At the r²SCAN level, LiPd2Zn [Fm-3m] (no spin) shows a calculated VBM–CBM gap of 0.00 eV. At the r²SCAN+D4 level, AgF9Xe [I4/m] shows a mean atomic volume of 14.2 Å3/atom. At the HSE level, LiLu2NbO6 [Pmn2_1] shows a mean atomic volume of 12.8 Å3/atom. According to r²SCAN+rVV10, Al(OH)F2·H2O [Cm] has a mean atomic volume of 8.2 Å3/atom. At the r²SCAN level, fersmite (CaNb2O6) shows an ion-clamped dielectric constant (r²SCAN) of 4.31. At the GGA-PBEsol level, LiNiPO4·3H2O [P3] (compare: mixture) shows a PBEsol equilibrium volume of 7.83 Å3/atom, a PBEsol formation energy of -1.425 eV per atom and a highest PBEsol on-site magnetic moment of 1.59 μB. According to r²SCAN, ordered Sr1.5Ca1.5Cd [P4/mmm] has a magnetic moment of 0.00 μB/atom. At the r²SCAN+U level, Co2O5P [Imma] shows a B_0 of 160 GPa. At the HSE level, sylvanite AgAuTe4 shows a calculated direct gap E_g^dir of 0.71 eV. According to HSE, CdIn2PbTe4 [I222] has a calculated VBM–CBM gap of 0.00 eV. At the r²SCAN level, perovskite MnO3V shows a mean atomic volume of 10.7 Å3/atom. According to r²SCAN, CoP [Pnma] (no spin) has a mean atomic volume of 11.2 Å3/atom. When CoP (Pnma) is measured, the volume is 11.66 Å³/atom (diffraction). According to r²SCAN+rVV10, tondiite (Cl2Cu3H6MgO6) (remark: the magnetic order is undecided) has a maximum local magnetic moment of 0.69 μB, a μ_0M of 0.06 T and an energetic preference for ferromagnetism over the lowest-lying alternative ordering of -24 meV per magnetic atom. At the r²SCAN+rVV10 level, alpha-MoO3 [Pnma] shows a B_0 of 61 GPa. According to r²SCAN+rVV10, CsI4Mo [R3m] has a mean atomic volume of 42.4 Å3/atom. At the HSE level, Al2Rb2SSe3 [P-1] shows a calculated VBM–CBM gap of 3.82 eV.